DFT results

Au4SnGeSb2 [Imma], Imma order with 62% unlike pairs by PBEsol → bulk elastic modulus 94 GPa
YMgNO [Pca21], at the lattice parameters of MgLaNO by r²SCAN → bulk elastic modulus 52 GPa
Nb2AuAl3 [R-3m], on the lattice of Nb2NiAl3 by MACE-MPA-0 (machine-learned potential) → bulk elastic modulus 249 GPa
IrTiGe [P-6m2] by r²SCAN → bulk elastic modulus 209 GPa
BiO2 [I41/amd] by r²SCAN → bulk elastic modulus 114 GPa
C22H15F2O6P [P1] by rVV10 → bulk elastic modulus 11 GPa
WNb2O8 [Cm] by PET-OMat-S (machine-learned potential) → bulk elastic modulus 141 GPa
Cd4Hg2S3Se3 [P3m1] by MACE-MPA-0+D3(BJ) (machine-learned potential) → bulk elastic modulus 50 GPa
PbCo4Fe8Ge3 [P-43m] by SevenNet-l3i5 (machine-learned potential) → bulk elastic modulus 123 GPa
Ni2MnTa [P4/mmm] by r²SCAN → bulk elastic modulus 201 GPa
tetragonal rutile SnO2 by PBEsol → bulk elastic modulus 190 GPa; vs measured: bulk modulus 200 GPa (cassiterite, isothermal)
TiPt2Al [P4/mmm] by HSE06 → bulk elastic modulus 212 GPa
ZrSiO4 [I41/amd] by PBEsol → bulk elastic modulus 221 GPa; vs measured: bulk modulus 229.3 GPa (single crystal, 295 K, Voigt-Reuss-Hill average of measured adiabatic elastic constants)
PAs3Te6 [P21/m] by PET-MAD-S 1.6 (machine-learned potential) → bulk elastic modulus 13 GPa
Zn2Cu2AgAu2 [C2/m] by PET-OMat-S (machine-learned potential) → bulk elastic modulus 113 GPa
L12 AlFe3 by PBEsol → bulk elastic modulus 180 GPa; vs measured: AlFe3 (Fm-3m): bulk modulus 136 GPa (298 K, isothermal)
Al4Cu2Ag [Cmmm] by PET-OMat-S (machine-learned potential) → bulk elastic modulus 94 GPa
Cu3MnTe2Se2 [Cmm2] by SevenNet-l3i5 (machine-learned potential) → bulk elastic modulus 28 GPa
GaAu2RuSc4 [R-3m] by r²SCAN → bulk elastic modulus 115 GPa
InNiGaF6 [P312] by PET-OMat-S (machine-learned potential) → bulk elastic modulus 38 GPa
MgSn2P2 [R-3m] by r²SCAN → bulk elastic modulus 54 GPa
Pb2La2ZnW2O12 [R-3] by CHGNet 0.3.0 (machine-learned potential) → bulk elastic modulus 70 GPa
Au2Ge [Fm-3m] by PBEsol → bulk elastic modulus 114 GPa
Cd2Hg2SSe3 [R3m] by PET-MAD-S 1.6 (machine-learned potential) → bulk elastic modulus 50 GPa
Ti2BiNaO6 [C2/m] by r²SCAN → bulk elastic modulus 72 GPa
tetragonal YSF by PET-OMAD-S+D3(BJ) (machine-learned potential) → bulk elastic modulus 118 GPa
Ir3MoHf4 [I4/mmm] by PET-OMat-S (machine-learned potential) → bulk elastic modulus 198 GPa
Pt3Zr2Ca [P4/mmm] by PET-OMat-S (machine-learned potential) → bulk elastic modulus 108 GPa
Sc2MgSiO6 [R-3] by r²SCAN → bulk elastic modulus 158 GPa
full-Heusler SnNi2Hf by CHGNet 0.3.0 (machine-learned potential) → bulk elastic modulus 142 GPa
MoHfSr2O6 [Fm-3m] by PBEsol → bulk elastic modulus 187 GPa
BiSc3N [Pm-3m] by HSE06 → bulk elastic modulus 109 GPa